Calculated properties

ordered Sn$_{0.1}$Si$_{0.4}$Ge$_{0.5}$ [Cm, monoclinic]
functional: PET-OMat-S (machine-learned potential)
mean atomic volume: 23.3 A^3/atom

ZrO$_2$ [Pbca, orthorhombic]
functional: PET-OMat-S (machine-learned potential)
mean atomic volume: 13.6 A^3/atom
expt.: ZrO2 (P21/c): volume = 11.72 Å³/atom (diffraction)

Pd2NiAg [F-43m], at 10 GPa
functional: DFT (PBE)
mean atomic volume: 14.2 A^3/atom

GaAl5PAs5 [Cm]
functional: DFT (r2SCAN)
mean atomic volume: 22.4 A^3/atom

PtPdSi [F-43m, cubic], [001] axis strained uniaxially by +1.5%
functional: DFT (r2SCAN)
mean atomic volume: 15.3 A^3/atom

Ta2O5 [I4/mmm], at 10 GPa
functional: DFT (PBEsol)
mean atomic volume: 17.7 A^3/atom
expt.: Ta2O5 (Pmmm) at ambient pressure: volume = 12.73 Å³/atom (diffraction)

TlCuSnN$_2$ [P-4m2, tetragonal]
functional: BLYP
mean atomic volume: 20.5 A^3/atom

TiMo$_2$Si$_6$ [C222, orthorhombic]
functional: DFT (PBE)
mean atomic volume: 13.7 A^3/atom

LaAlO$_3$ [I4/mcm, tetragonal]
functional: MACE-MPA-0 (machine-learned potential)
mean atomic volume: 11.2 A^3/atom
expt.: LaAlO3 (Pm-3m): volume = 11.08 Å³/atom (diffraction)

Si$_3$C [R3m, rhombohedral], [0001] axis strained uniaxially by -3%
functional: PBE+D3(BJ)
mean atomic volume: 14.2 A^3/atom

KTaS$_3$ [R3m, rhombohedral], under 6 GPa
functional: DFT (r2SCAN)
mean atomic volume: 21.6 A^3/atom

Cu3Sn [P63/mmc]
functional: r2SCAN+D3(BJ)-ATM
mean atomic volume: 13.9 A^3/atom
expt.: Cu3Sn (Cmcm): volume = 14.29 Å³/atom (293 K, diffraction)

Ba$_2$ZrNbO$_6$ [P4/mmm, tetragonal]
functional: DFT (PBE)
mean atomic volume: 14.6 A^3/atom

Sn$_2$GeSi$_3$N$_8$ [Pm, monoclinic], [001] axis strained uniaxially by -1.2%
functional: SevenNet-0 (machine-learned potential)
mean atomic volume: 12.9 A^3/atom

V$_3$Se$_4$ [C2/m, monoclinic]
functional: DFT (PBEsol)
mean atomic volume: 17.1 A^3/atom
expt.: volume = 18.24 Å³/atom (diffraction)

TaTiN$_2$ [P4/mmm, tetragonal], +1.6% equibiaxial strain in (001)
functional: DFT (r2SCAN)
mean atomic volume: 10.4 A^3/atom

SnSi$_5$C$_6$ [P3m1, trigonal], -1.6% equibiaxial strain in (0001)
functional: PET-OMat-S (machine-learned potential)
mean atomic volume: 11.1 A^3/atom

CsCl-type FeAl
functional: DFT (PBE)
mean atomic volume: 11.9 A^3/atom
expt.: volume = 12.32 Å³/atom (diffraction)

LiFe$_2$AgO$_6$ [R32, rhombohedral]
functional: PET-OMat-S (machine-learned potential)
mean atomic volume: 10.5 A^3/atom

PtPdTe4 [P21/c]
functional: DFT (LDA)
mean atomic volume: 23.8 A^3/atom

Na$_5$VF$_9$ [Pmc2$_1$, orthorhombic]
functional: PBE+U
mean atomic volume: 13.8 A^3/atom

MgCdSSe [R3m, rhombohedral], [0001] axis strained uniaxially by +2.4%
functional: vdW-DF
mean atomic volume: 28.1 A^3/atom

Y$_2$BiO$_2$ [I4/mmm, tetragonal], +0.75% equibiaxial strain in (001)
functional: DFT (PBEsol)
mean atomic volume: 19.9 A^3/atom

ordered RuGe$_{0.5}$Si$_{0.5}$ [Pmn2$_1$, orthorhombic]
functional: PET-OMat-S (machine-learned potential)
mean atomic volume: 14.3 A^3/atom